Simulation summary

Ni (space group Pm-3n) by PET-OMat-S (machine-learned potential) → mean atomic volume 11 Å³ per atom [lab value: Ni (Fm-3m): volume = 10.94 Å³/atom (293 K, diffraction)]
C4H24Cl2N8NiO8Se4 (space group P-1) by r2SCAN+rVV10 → total magnetic moment per atom 0.0 Bohr magnetons per atom
Pd2Pt2Ni3 (space group Cmmm, no. 65) by PBEsol → mean atomic volume 13 Å³ per atom
La4PdAg3 (space group Pmm2, no. 25), +1.5% biaxial strain in the (001) plane by HISS+SOC → mean atomic volume 29 Å³ per atom